First-principles data

Q: What does r2SCAN+U give for Mn2VSbO6 (P21/c)?
A: The average volume per atom is 10.8 Å3/atom.

Task: estimate the r2SCAN+rVV10 result for CdCN2 (R-3m).
Answer: average volume per atom 13.0 Å3/atom
In the lab, it shows a volume of 13.10 Å³/atom (diffraction).